First-principles data

At the r2SCAN level, BaCuAs (P-6m2) shows a ΔE$_{f}$ of -0.90 eV per atom.
At the HSE06 level, CsGeBr$_{2}$Cl (Cm) shows a computed direct band gap of 1.77 eV.
According to r2SCAN, antimony sesquioxide (Sb$_{2}$O$_{3}$) (Pnma) has an atomic volume of 18.5 Å³ per atom. As measured, Sb2O3 (Fd-3m) has a volume of 17.17 Å³/atom (diffraction).
According to PBEsol, ScSn2NbO6 (Imm2) has a ΔE$_{f}$ of -2.34 eV per atom.
At the r2SCAN+rVV10 level, LiH$_{5}$TeO$_{6}$ (P1) shows a ΔE$_{f}$ of -1.23 eV per atom.
According to r2SCAN+rVV10, Cs$_{2}$K$_{4}$SbP (P4/mmm) has a crystal density of 3.33 g/cc, an energy above the convex hull of competing phases of 10 meV per atom and a cohesive energy of 1.92 eV per atom.
At the HSE06+D3 level, lead tetrafluoroberyllate (PbBeF$_{4}$) (P2$_{1}$) shows a ΔE$_{f}$ of -2.88 eV per atom.
At the PBEsol+DMFT at 600 K with a fixed double counting, paramagnetic level, FeCo3N (Pm-3m) (double counting: fixed, kelvin: 600) shows a computed paramagnetic-phase band gap from dynamical mean-field theory of 0.0 eV, a maximum persistent local moment μ$_{loc}$ (one Cartesian component, paramagnetic DMFT) of 2.9 μ_B and a largest unscreened (instantaneous) local moment along one axis within DMFT of 3.00 μ_B.
At the r2SCAN level, 1T-Li$_{2}$NiO$_{2}$ shows a crystal density of 4.20 g/cc, an energy above the convex hull of competing phases of 30 meV per atom and a cohesive energy of 4.35 eV per atom.
According to r2SCAN, ZnNi3Fe2O8 (R-3m) (remark: the magnetic order is undecided) has a maximum local magnetic moment of 3.56 μ_B, a magnetisation μ$_{0M}$ of 0.50 T and a magnitude of the spin polarisation of the Fermi-level density of states of 100 %.
At the r2SCAN+D4 level, kermesite (antimony oxysulfide) shows a computed energy band gap of 1.55 eV.
At the r2SCAN level, vanadium(II) oxide (VO) (C2/m) shows a ΔE$_{f}$ of -2.21 eV per atom. In experiments on VO (NaCl type, Fm-3m), the formation enthalpy is -431.79 kJ/mol, or -2.2376 eV/atom (298.15 K, combustion calorimetry).
At the r2SCAN level, K2Ti2Bi2O (I4/mmm) shows a crystal density of 5.74 g/cc, an energy above the convex hull of competing phases of 48 meV per atom, a cohesive energy of 3.72 eV per atom and a density of states at the Fermi level of 0.29 per eV per atom.
At the r2SCAN+U level, MnV$_{2}$O$_{7}$ (C2) shows a crystal density of 3.59 g/cc.
At the r2SCAN+U+rVV10 level, MnVO$_{4}$ (C2/m) (remark: the magnetic order is undecided) shows a maximum local magnetic moment of 3.25 μ_B, a magnetisation μ$_{0M}$ of 0.00 T and an energy by which FM order is favored over the best competing order of 0.0 meV per magnetic atom.
At the r2SCAN+rVV10 level, NaCdBr$_{3}$ (R-3) shows a crystal density of 4.38 g/cc, an energy above the convex hull of competing phases of 24 meV per atom and a cohesive energy of 2.71 eV per atom.